{"compound": "In3GaAs4", "space_group": "I4/mmm", "system": "+0.8% biaxial strain in the (001) plane", "method": "BEEF-vdW", "density of states within about 0.2 eV of the Fermi energy [states/eV per atom]": 0.576}
{"compound": "Ti2PtPdGa2", "space_group": "P-6m2, No. 187", "method": "PBEsol", "lowest Γ-point phonon frequency excluding acoustic modes (imaginary reported as negative) [cm^-1]": 81.35}
{"compound": "TiB", "space_group": "Pnma", "system": "+4.5% uniaxial strain along [100], other dimensions held", "method": "r²SCAN", "average nearest-neighbor distance ⟨dNN⟩ [Å]": 2.097, "distance from boron to the closest atom in its first coordination shell [Å]": 1.814, "largest B–ligand distance in the first coordination shell [Å]": 1.814}
{"compound": "VHf2TaSi4", "space_group": "Pmmm, No. 47", "system": "P = 6 GPa", "method": "r²SCAN", "density of states within about 0.2 eV of the Fermi energy [states/eV per atom]": 0.433}
{"compound": "NiPd", "space_group": "Pmma, No. 51", "system": "P = 9 GPa", "method": "PBEsol", "net spin moment [Bohr magnetons per atom]": 0.52}
{"compound": "beta-InSe", "system": "(0001) in-plane biaxial strain of +1%", "measured": "InSe (P63/mmc): band gap 1.34 eV (as the energy of the lowest free exciton, at 17 K, by optical absorption, on a single crystal)", "method": "rev-vdW-DF2", "remark": "doubtful: the gap is so narrow that the bands may be crossed or inverted", "calculated bandgap [eV]": 0.05}
{"compound": "LaBi", "space_group": "Pm-3m", "method": "LDA", "density of states within about 0.2 eV of the Fermi energy [states/eV per atom]": 0.977, "average electron speed at the Fermi level [10⁵ m/s]": 3.376}
{"compound": "CoCuAl6", "space_group": "P-6m2, No. 187", "method": "r²SCAN", "D_calc [g cm⁻³]": 4.103, "average nearest-neighbor distance ⟨dNN⟩ [Å]": 2.434, "a [Å]": 4.207, "lattice parameter c [Å]": 7.509, "mean bond length between the Co site and its 11 nearest neighbours [Å]": 2.595}